Calculated properties

Na<sub>4</sub>FeNi<sub>2</sub>O<sub>6</sub> (space group C2/m, No. 12) / PBE+U / calculated gap between filled and empty bands at the mesh's k-points, which can be wider than the band gap (0 if under 0.1 eV) 0.72 eV
ZrSi<sub>2</sub>O<sub>6</sub> (space group C222, No. 21), uniaxially strained by -2% along [100] / PBE / volume 17 Å³ per atom
NbW<sub>3</sub>S<sub>7</sub>Se (space group P3m1, No. 156), uniaxially strained by +2% along [1-100] / r2SCAN+rVV10 / density of states within about 0.4 eV of the Fermi level 0.183 states/eV per atom
KBiTi<sub>2</sub>O<sub>6</sub> (space group P4/mmm, No. 123), at 5 GPa / r2SCAN (remark: doubtful) / hole mass (harmonic mean over directions) 1.512 m_e
cubic perovskite CaSnO3 (space group Pm-3m) / MS2 / calculated band gap 2.2 eV [measured: CaSnO3 (Pnma): optical gap = 4.44 eV (at an unstated temperature)]
KBBF (KBe<sub>2</sub>BO<sub>3</sub>F<sub>2</sub>) / GW (G0W0 from PBE) / calculated band gap 9.0 eV [measured: optical gap = 8.45 eV (UV absorption edge)]
Cd<sub>7</sub>Ge (space group P4/mmm, No. 123) / PBE / energy of formation 0.0 eV per atom
rocksalt LiH, -2% biaxial strain parallel to (001) / GW (G0W0 from PBE) / calculated band gap 4.5 eV
D023 HfAl3 (space group I4/mmm), +3% biaxial strain in the (110) plane / PET-OMat-S (machine-learned potential) / volume 18 Å³ per atom
HfZr2TiO8 (space group Cm), at 12 GPa / GLLB-SC / hole mass (harmonic mean over directions) 3.337 m_e
WGeSi (space group Cm, No. 8) / rSCAN / density of states within about 0.2 eV of the Fermi level 0.104 states/eV per atom
BaAg<sub>2</sub>SnS<sub>4</sub> (space group I222, No. 23), +1% biaxial strain parallel to (001) / PBEsol / volume 24 Å³ per atom [measured: unstrained BaAg2SnS4 (I222): volume = 24.78 Å³/atom (diffraction)]
Zn<sub>2</sub>SnGeO<sub>6</sub> (space group R3, No. 146) / MACE-MPA-0 (machine-learned potential) / lowest optical phonon at the zone centre (negative if imaginary) 108.2 cm⁻¹
Ge3Si (space group P3m1), +0.75% biaxial strain in the (0001) plane / GFN1-xTB (tight binding) / energy relative to the unstrained cell 1.233 meV/atom / mean in-plane stress, positive in tension 1.107 GPa
LaTiNO<sub>2</sub> (space group Pmma, No. 51), at 15 GPa / r2SCAN / mean electron mass 0.46 electron masses
InAsF<sub>4</sub> (space group Cmmm, No. 65) / PET-MAD-S 1.6 (machine-learned potential) (remark: without LO-TO splitting) / top optical phonon 424 cm⁻¹
Sc<sub>2</sub>YN<sub>3</sub> (space group P-3m1, No. 164), keeping the Sc<sub>2</sub>InN<sub>3</sub> lattice / r2SCAN / calculated band gap 0.2 eV
HfZr3O8 (space group Cmmm) / r2SCAN / calculated smallest direct gap 3.904 eV
YSc2InN4 (space group I-4m2), -2% uniaxial strain along [110] / PBEsol (remark: doubtful) / static permittivity 64
ordered Mg<sub>0.5</sub>Zn<sub>0.5</sub>O (space group P3m1, No. 156), -3% biaxial strain parallel to (0001) / LDA / strain normal to the (0001) plane 3.227 %
CoRu<sub>2</sub>Si<sub>6</sub> (space group Immm, No. 71) / MACE-MPA-0 (machine-learned potential) / lowest optical phonon at the zone centre (negative if imaginary) 129.1 cm⁻¹
Ni<sub>4</sub>TiSiO<sub>8</sub> (space group F-43m, No. 216), uniaxially strained by +1.6% along [001] / r2SCAN / volume 10 Å³ per atom
TiSi<sub>3</sub>O<sub>8</sub> (space group R3m, No. 160) / PET-OMat-S (machine-learned potential) / volume 19 Å³ per atom
Pb<sub>2</sub>SnZrO<sub>6</sub> (space group P4/mmm, No. 123) / SevenNet-l3i5 (machine-learned potential) / lowest optical phonon at the zone centre (negative if imaginary) -154.1 cm⁻¹
SnPbSi<sub>6</sub> (space group P-42m, No. 111), keeping the SnGeSi<sub>6</sub> lattice / MACE-MPA-0 (machine-learned potential) / elastic constant C44 29.54 GPa / Poisson's ratio (Hill average) 0.387 / longitudinal speed of sound in a polycrystal 5.469 km/s / transverse speed of sound in a polycrystal 2.350 km/s / elastic Debye temperature 279.9 K
HfTa<sub>3</sub>Si<sub>4</sub> (space group Pm, No. 6) / PBE / density of states within about 0.2 eV of the Fermi level 0.478 states/eV per atom
EuCO<sub>3</sub> (space group R3m, No. 160), keeping the BaCO<sub>3</sub> lattice / PBE / calculated band gap 0.4 eV
SiSSe (space group P3m1), on the lattice of GeSSe / LDA / mean electron mass 0.36 electron masses
zincblende Si<sub>0.5</sub>Ge<sub>0.5</sub> / PET-MAD-S 1.6 (machine-learned potential) / shear modulus (Hill average) 47.42 GPa / Young's modulus (Hill average) 118.3 GPa / elastic constant C11 123.8 GPa / elastic constant C12 55.05 GPa / elastic constant C44 58.82 GPa
CrAl<sub>3</sub>O<sub>6</sub> (space group R3, No. 146), at 3 GPa / PET-OMat-S (machine-learned potential) / volume 9 Å³ per atom
HfNbO₆Sr₂ (space group #123) / MACE-MPA-0 (machine-learned potential) / lowest optical phonon at the zone centre (negative if imaginary) -44.14 cm⁻¹
CoNbO<sub>4</sub> (space group C2/m, No. 12) / PBE+U / volume 12 Å³ per atom [measured: volume = 11.76 Å³/atom (diffraction)]